DFT results

Q: What does DFT-PBEsol give for TaGd6O12 [R-3]?
A: The density of states N(E) averaged over approximately EF ± 0.4 eV is 0.260 states/eV per atom, the spin polarization around the Fermi energy is 94.37 % and the maximum atom-resolved spin moment is 6.738 μB.

Q: What does rev-vdW-DF2 give for TaZr2Te6 [C2/m]?
A: The volume is 28.6 Å³ per atom.

As measured, Hf (P63/mmc) has a volume of 22.35 Å³/atom (diffraction).
Q: What does DFT-PBEsol give for hcp hafnium [P63/mmc]?
A: The volume is 21.5 Å³ per atom.

Q: What does HSE12 give for IrRhSrGe2 [I-4m2]?
A: The calculated E_gap is 0.00 eV.

Task: estimate the DFT-HSE06 result for CuLa2P2O [C2/m].
Answer: calculated E_gap 0.35 eV

Task: estimate the r2SCAN+SOC result for lanthanum polonide [Fm-3m].
Answer: formation energy -1.38 eV/atom

Q: What does PET-MAD-S 1.6 (machine-learned potential) give for CdBa2F6 [I4/mmm]?
A: The volume is 16.6 Å³ per atom.

Task: estimate the vdW-DF2 result for Zr7PtSi8 [Cm] (remark: doubtful: it includes the strain energy of another functional's geometry).
Answer: formation energy -0.49 eV/atom

Task: estimate the vdW-DF result for Cu6Ir [C2/m].
Answer: density of states N(E) averaged over approximately EF ± 0.2 eV 0.521 states/eV per atom

Task: estimate the optB88-vdW result for cesium silver bismuth chloride [P4/mmm] (ordered P4/mmm structure with 67% unlike-atom pairs) (remark: doubtful: it includes the strain energy of another functional's geometry).
Answer: ΔE vs. Fm-3m order 36.30 meV/atom

Q: What does SevenNet-0 (machine-learned potential) give for Ni2PdPt2Mn3 [Pmmm]?
A: The formation energy is -0.17 eV/atom.

Q: What does DFT-HSE06 give for GaLaO [P4/nmm]?
A: The formation energy is -2.12 eV/atom.